Calculated properties

When YLuAl2O6 (space group P-3m1) (+3.6% strain applied along the [0001] axis) is calculated with SCAN, the computed smallest direct gap is 4.558 eV.
We ran HSEsol on AlN and found that its computed smallest direct gap is 5.809 eV. As measured, it has a band gap of 6.0 eV (wurtzite, 300 K).
We ran GW (G0W0@PBE) on baddeleyite-type HfO2 and found that its computed smallest direct gap is 5.736 eV. Measurements on HfO2 (P21/c) find a smallest direct gap of 5.61 eV (monoclinic, powder, 300 K, diffuse reflectance).
We ran PBE+D3(BJ) on In4Se3S (space group P3m1) ((0001) biaxial strain, ε∥ = +2%, ε⊥ = 0) and found that its computed smallest direct gap is 0.193 eV.